First-principles data

Task: estimate the DFT (r2SCAN) result for Na2Ca(SO4)2 (space group C2/c).
Answer: energy of formation -2.16 eV/atom

Q: What does DFT (r2SCAN) give for LuOF (space group R-3m, no. 166)?
A: The energy of formation is -4.12 eV/atom.

Task: estimate the r2SCAN+rVV10 result for RaSrBi (space group I4/mmm).
Answer: energy of formation -0.95 eV/atom

Task: estimate the DFT (PBE) result for Hg<sub>2</sub>Rh (space group P4/mmm, no. 123).
Answer: energy of formation -0.02 eV/atom
In the lab, it shows a formation enthalpy of -13.6 kcal/mol (vapour pressure).

Q: What does r2SCAN+rVV10 give for Na2Li2Cu4S5 (space group R-3m)?
A: The energy of formation is -0.82 eV/atom.

Task: estimate the r2SCAN+rVV10 result for Ti2O3 (space group Cmcm).
Answer: energy of formation -3.15 eV/atom
Experimentally, Ti2O3 (R-3c) has a formation enthalpy of -1520 kJ/mol (298 K).

Q: What does hybrid DFT (HSE06) give for chalcopyrite GaAgSe<sub>2</sub>?
A: The energy of formation is -0.58 eV/atom.
Experiment gives it a formation enthalpy of -0.6203 eV/atom (298 K, EMF).

Task: estimate the r2SCAN+rVV10 result for YCl<sub>3</sub> (space group P6<sub>3</sub>/mcm, no. 193).
Answer: energy of formation -2.59 eV/atom
In the lab, YCl3 (γ) shows a formation enthalpy of -982 kJ/mol, or -2.54 eV/atom (298 K).

Q: What does DFT (r2SCAN) give for NbSm<sub>3</sub>O<sub>7</sub> (space group Ama2, no. 40)?
A: The energy of formation is -3.58 eV/atom.

Task: estimate the DFT (PBE) result for Bi<sub>3</sub>Zr<sub>2</sub>Sc<sub>3</sub> (space group P6<sub>3</sub>/mcm, no. 193).
Answer: energy of formation -0.53 eV/atom

Q: What does r2SCAN+rVV10 give for lithiated spinel LiCoO₂?
A: The energy of formation is -1.79 eV/atom.
When LiCoO2 (R-3m) is measured, the formation enthalpy is -678.1 kJ/mol, or -1.757 eV/atom (powder, 298 K, high-temperature oxide melt drop solution calorimetry).

Task: estimate the vdW-DF3-opt2 result for WLiN<sub>2</sub>H<sub>3</sub> (space group P-6m2, no. 187).
Answer: energy of formation -0.50 eV/atom